DFT results

In experiments on TiO2 (C2/m), the density is 3.73 g/cm³ (TiO2(B), monoclinic) and a = 12.179, b = 3.741, c = 6.525 Å (powder, diffraction, on the paper's own axes). We ran PBEsol on TiO2-B and found that its density is 3.732 g/cm3, its average nearest-neighbour interatomic distance is 1.852 angstrom, its unit-cell edge length a is 12.18 angstrom, its b-axis lattice constant is 3.734 angstrom, its c lattice constant is 6.537 angstrom and its interaxial angle β in the conventional cell is 107.0 °. When barium strontium antimonide (BaSrSb) in Imm2, #44 is calculated with PBE, the density is 4.630 g/cm3, the average nearest-neighbour interatomic distance is 3.476 angstrom, the unit-cell edge length a is 5.169 angstrom, the b-axis lattice constant is 5.230 angstrom, the c lattice constant is 18.40 angstrom and the average distance from the Sb site to its 9 nearest neighbors is 3.650 angstrom. When SnV3 (Pm-3n) is measured, a = 4.975 Å (diffraction). We ran r2SCAN on A15 SnV3 and found that its density is 7.482 g/cm3, its average nearest-neighbour interatomic distance is 2.543 angstrom, its unit-cell edge length a is 4.940 angstrom and its average distance from the Sn site to its 12 nearest neighbors is 2.761 angstrom. Experimentally, Ag3Sn (Pmmn) has a density of 9.83 g/cm³ (aged filings). We ran PBE on the Ag-Sn compound Ag3Sn in Pm-3m, #221 and found that its density is 9.464 g/cm3, its average nearest-neighbour interatomic distance is 3.016 angstrom, its unit-cell edge length a is 4.265 angstrom and its average distance from the Sn site to its 12 nearest neighbors is 3.016 angstrom.